Computed values

Compound, Symmetry, Theory, Result, experimental value
Ca3V2Si3O12, P-1, DFT-HSE06, "calculated smallest direct band-gap energy Eg,dir 3.01 eV", -
Na2In2GeS6, "Cc, no. 9", DFT-HSE06, "calculated smallest direct band-gap energy Eg,dir 3.39 eV; calculated band gap with SOC 3.38 eV", "band gap = 3.17 eV (powder, 298 K, UV-vis diffuse reflectance)"
Mo2NCl8, P2/c, DFT-HSE06, "calculated smallest direct band-gap energy Eg,dir 1.45 eV", -
Zn(HSeO3)2·2H2O, "P21/c, no. 14", DFT-HSE06, "calculated smallest direct band-gap energy Eg,dir 5.99 eV; calculated band gap with SOC 5.89 eV", -